First-principles data

formula  space group  case  theory  remark  volume [Å³/atom]  observed
YIn2GaN4  Pm  -  r2SCAN+SOC  -  15.0  -
Sr2Ag2AsPO8  Amm2  -  PET-MAD-S 1.6 (machine-learned potential)  -  14.6  -
InAs  P4/nmm  -  HSE06+D3(BJ)  -  22.4  InAs (F-43m): volume = 27.79 Å³/atom (diffraction)
SrCuGe  P63/mmc  +1.6% biaxial strain in the (11-20) plane  r²SCAN  -  23.9  -
Pb2ClF5  I4mm  -  SevenNet-0 (machine-learned potential)  -  25.2  -
CaRh3GaGe  P-6m2  -  r²SCAN  -  17.1  -
CaN2Cl2  C2/m  biaxial ε∥ = +1.6%, (001) plane  HSE06+D3  -  27.0  -
BaNi2Sn2O7  I4/mmm  -  PBEsol  not the ground state  12.1  -
SrMgSi  P42/mmc  -  r²SCAN  -  30.0  -
AgSn  P2/m  -  PBEsol  -  20.9  -
AgZn2GaSe4  I-42m  -2.4% uniaxial deformation along [110]  r²SCAN  -  23.6  -
In4N2PAs  R3m  -  PBEsol  -  20.7  -